Computed values

## ordered In₀.₂₅Al₀.₇₅As (space group P-4m2)
GFN1-xTB (tight binding) results
remark: without LO-TO splitting
top optical phonon: 354 cm⁻¹

## c-boron nitride
MS2 results
volume: 5.8 Å³ per atom
observed: volume 5.91 Å³/atom (diffraction)

## 3R-tungsten disulfide (space group R3m)
GW (G0W0 from PBE) results
computed band gap: 1.28 eV
observed: optical gap 2.07 eV (3R)

## ordered PbGeSe₁.₅Te₁.₅ (space group Cm)
rVV10 results
mean distance from the Ge site to its 5 nearest neighbours: 2.841 Å

## tetragonal SiS2 (space group I-42d), -1.5% uniaxial strain along [100]
PBE results
lowest optical phonon at the zone centre (negative if imaginary): 115.9 cm⁻¹

## O₈PbSiSn₂ (space group C2)
PBE results
energy of formation: -1.56 eV per atom

## MoAg (space group R-3m)
PW91 results
remark: doubtful: it includes the strain energy of another functional's geometry
energy relative to the P21/m structure: 114.5 meV/atom

## AlCZr₂ MAX phase, uniaxially strained by -1% along [0001]
PBEsol results
volume: 16.9 Å³ per atom

## LaTaO4 (space group P2/c), -0.5% uniaxial strain along [001]
BLYP results
computed band gap: 4.02 eV

## AlInO₃ (space group Imma)
vdW-DF results
mean electron mass: 0.26 electron masses

## S₄Se₃Zn₇ (space group R3m), ε_biax = +1.5% in the (0001) plane
Stillinger-Weber (force field) results
energy relative to the unstrained cell: 3.914 meV/atom
mean in-plane stress, positive in tension: 1.967 GPa

## Ba2ScTaO6 (space group P4/mmm), +1% uniaxial strain along [100]
PBEsol results
remark: without LO-TO splitting
top optical phonon: 756 cm⁻¹

## CsRbFe4As4 (space group Cmmm), -3.6% biaxial strain in the (100) plane
PBEsol results
remark: doubtful: it includes the strain energy of another functional's geometry
energy relative to the unstrained cell: 0.124 meV/atom

## BaO₆PbTi₂ (space group P4mm)
r2SCAN+rVV10 results
remark: doubtful: it relaxed to a cell whose proportions differ from the given one's by over 8%
volume: 12.7 Å³ per atom

## BaCaO2 (space group P4/mmm)
HSE06@PBE results
computed band gap: 3.85 eV

## TiW₄ (space group C2/m)
EAM (force field) results
lowest optical phonon at the zone centre (negative if imaginary): 109.6 cm⁻¹

## B₂CoFe (space group Pmn2₁), ε_biax = -1.5% in the (010) plane
revPBE results
net moment: 0.30 μB per atom

## Co₅NiRu (space group Cm), uniaxially strained by +1.2% along [010]
PBE results
density of states within about 0.2 eV of the Fermi level: 1.425 states/eV per atom
spin polarisation near the Fermi level: -41.03 %
largest spin moment on one atom: 1.806 μB
energy relative to the unstrained cell: 1.283 meV/atom
uniaxial stress, positive in tension: 2.921 GPa

## BGaP₂ (space group P-4m2)
optB88-vdW results
lowest optical phonon at the zone centre (negative if imaginary): 164.2 cm⁻¹

## MgZn2O3 (space group P3m1), at 8 GPa
PBEsol results
remark: without LO-TO splitting
top optical phonon: 622 cm⁻¹

## tin dioxide (space group P6₂22)
HSE06@PBE results
computed band gap: 3.69 eV
observed: SnO2 (P42/mnm): band gap 3.3 eV (powder, diffuse-reflectance absorption edge)

## BiNiSc (space group F-43m), lattice fixed to that of ScNiSb
r2SCAN results
remark: doubtful: the gap is so narrow that the bands may be inverted
hole mass (harmonic mean over directions): 0.285 m_e

## Sc3InN4 (space group Cmmm), +2% uniaxial strain along [001], other dimensions held
revPBE results
hole mass (harmonic mean over directions): 0.415 m_e

## WMoTe4, sheet, +2% uniaxial strain along a shortest lattice vector
PBEsol results
lattice constant a: 3.491 Å
lattice constant b: 6.229 Å
mean distance to the nearest neighbour: 2.729 Å
height between the outermost atoms: 4.122 Å
shortest distance from W to its first shell of neighbours: 2.694 Å
longest distance from W to its first shell of neighbours: 2.840 Å

## CuNaO (space group I4/mmm), ε_biax = +1% in the (001) plane
MACE-MPA-0 (machine-learned potential) results
volume: 16.0 Å³ per atom
observed: unstrained CuNaO (I4/mmm): volume 15.27 Å³/atom (diffraction)

## Au₆BiIn₂Pd (space group P3m1)
PBE results
volume: 22.0 Å³ per atom

## ordered InGa₀.₅Al₀.₅O₃ (space group P-6m2)
WC results
lowest optical phonon at the zone centre (negative if imaginary): 88.81 cm⁻¹

## LaLuAl2O6 (space group P4/mmm)
PBE results
volume: 10.6 Å³ per atom

## GeF2 (space group P212121)
PBE results
computed band gap: 4.05 eV

## HfLa₂O₆Zn (space group Fm-3m)
LDA results
remark: doubtful
hole mass (harmonic mean over directions): 0.743 m_e

## ordered W₀.₅Mo₀.₅SeTe (space group P-6m2), uniaxially strained by +1.5% along [1-100]
rVV10 results
energy relative to the unstrained cell: 2.153 meV/atom
uniaxial stress, positive in tension: 1.905 GPa

## Au₆CSi₂ (space group P-62m)
PET-OMat-S (machine-learned potential) results
lowest optical phonon at the zone centre (negative if imaginary): -40.71 cm⁻¹